r2SCAN and r2SCAN+rVV10 gives Ag3VSe3S (space group R3m) a refractive index n_⊥ for polarisation normal to c of 2.450 and a refractive index for light polarized along the c axis of 2.503.
DFT-r2SCAN predicts that Zn2VIO7 (space group Pc) has a refractive index with the optical electric field at polar angle 7° from the z-axis and azimuthal angle 0° from the x-axis of 1.982, an index of refraction for b-polarized light of 2.090 and a refractive index with the optical electric field at polar angle 83° from the z-axis and azimuthal angle 180° from the x-axis of 2.144.
DFT-r2SCAN predicts that Na2C2O4N8·3H2O (space group C2) has a refractive index with the optical electric field at polar angle 21° from the z-axis and azimuthal angle 0° from the x-axis of 1.389, an index of refraction for b-polarized light of 1.583 and a refractive index with the optical electric field at polar angle 69° from the z-axis and azimuthal angle 180° from the x-axis of 2.036.
DFT-r2SCAN gives Tl4GeS4 (space group Cc) a refractive index with the optical electric field at polar angle 30° from the z-axis and azimuthal angle 180° from the x-axis of 2.702, a refractive index with the optical electric field at polar angle 60° from the z-axis and azimuthal angle 0° from the x-axis of 2.778 and an index of refraction for b-polarized light of 2.835.
DFT-r2SCAN predicts that ordered Hg0.5Zn0.5S (space group Pna2_1) has a n (E ∥ a) of 2.576, an index of refraction for b-polarized light of 2.623 and a refractive index for light polarized along the c axis of 2.635.
r2SCAN and r2SCAN+rVV10 predicts that W2MoSe4S2 (space group P3m1) has a refractive index n_⊥ for polarisation normal to c of 3.767 and a refractive index for light polarized along the c axis of 2.317.
DFT-r2SCAN predicts that Sr4SbAsO (space group I4mm) has a refractive index n_⊥ for polarisation normal to c of 2.647 and a refractive index for light polarized along the c axis of 2.582.
r2SCAN and r2SCAN+rVV10 gives CdIn2Se4 (space group P-42m) a refractive index n_⊥ for polarisation normal to c of 2.595 and a refractive index for light polarized along the c axis of 2.569.
DFT-r2SCAN predicts that AgInGeTe4 (space group I-4) has a refractive index n_⊥ for polarisation normal to c of 3.336 and a refractive index for light polarized along the c axis of 3.344.
r2SCAN and r2SCAN+rVV10 predicts that MgCd2ZnTe4 (space group I-4) has a refractive index n_⊥ for polarisation normal to c of 2.610 and a refractive index for light polarized along the c axis of 2.595.
r2SCAN and r2SCAN+rVV10 gives minyulite (KAl2(PO4)2F·4H2O) a n (E ∥ a) of 1.541, an index of refraction for b-polarized light of 1.545 and a refractive index for light polarized along the c axis of 1.533. Measurements on it find a refractive index of 1.53 (orthorhombic, at 589 nm, middle principal value) and a refractive index of 1.528 (orthorhombic, at 589 nm, least principal value).
r2SCAN and r2SCAN+rVV10 gives ordered Mg0.75Hg0.25Se (space group Pmn2_1) a n (E ∥ a) of 2.281, an index of refraction for b-polarized light of 2.254 and a refractive index for light polarized along the c axis of 2.285.
r2SCAN and r2SCAN+rVV10 gives Ga3AsSe3 (space group Cm) a refractive index with the optical electric field at polar angle 48° from the z-axis and azimuthal angle 0° from the x-axis of 2.790, a refractive index with the optical electric field at polar angle 42° from the z-axis and azimuthal angle 180° from the x-axis of 2.815 and an index of refraction for b-polarized light of 2.851.
DFT-r2SCAN gives MoTe2 (space group P-6m2) a refractive index n_⊥ for polarisation normal to c of 4.325 and a refractive index for light polarized along the c axis of 2.850. Experiment gives MoTe2 (2H, P63/mmc) a refractive index of 4.84 (at 1550 nm, in the basal plane, spectroscopic ellipsometry) and a refractive index of 3.3 (at 1550 nm, along c, spectroscopic ellipsometry).
r2SCAN and r2SCAN+rVV10 gives Sr2ZnAs2 (space group Cmc2_1) a n (E ∥ a) of 3.035, an index of refraction for b-polarized light of 2.967 and a refractive index for light polarized along the c axis of 3.025.
DFT-r2SCAN gives AlPS4 (space group P-42c) a refractive index n_⊥ for polarisation normal to c of 2.047 and a refractive index for light polarized along the c axis of 2.008.
DFT-r2SCAN gives wurtzite BP a refractive index n_⊥ for polarisation normal to c of 2.916 and a refractive index for light polarized along the c axis of 3.004. In the lab, BP (F-43m) shows a refractive index of 3 (at 632.8 nm, 298 K, Brewster angle) and a refractive index of 3.
DFT-r2SCAN gives ordered Mg0.5Hg0.5Se (space group Pmn2_1) a n (E ∥ a) of 2.660, an index of refraction for b-polarized light of 2.539 and a refractive index for light polarized along the c axis of 2.559.
r2SCAN and r2SCAN+rVV10 predicts that CaAu2SnSe4 (space group I222) has a n (E ∥ a) of 2.904, an index of refraction for b-polarized light of 2.466 and a refractive index for light polarized along the c axis of 2.669.
r2SCAN and r2SCAN+rVV10 gives CdSbP (space group C2) an index of refraction for b-polarized light of 3.592, a refractive index with the optical electric field at polar angle 55° from the z-axis and azimuthal angle 0° from the x-axis of 3.838 and a refractive index with the optical electric field at polar angle 35° from the z-axis and azimuthal angle 180° from the x-axis of 4.404.
r2SCAN and r2SCAN+rVV10 gives InAlP2Se8 (space group P222) a n (E ∥ a) of 2.276, an index of refraction for b-polarized light of 2.269 and a refractive index for light polarized along the c axis of 2.212.
DFT-r2SCAN gives Bi3GaS6 (space group Cmc21) a n (E ∥ a) of 3.364, an index of refraction for b-polarized light of 3.276 and a refractive index for light polarized along the c axis of 3.313.
DFT-r2SCAN predicts that Ag2BeSiSe4 (space group I-4) has a refractive index n_⊥ for polarisation normal to c of 2.651 and a refractive index for light polarized along the c axis of 2.561.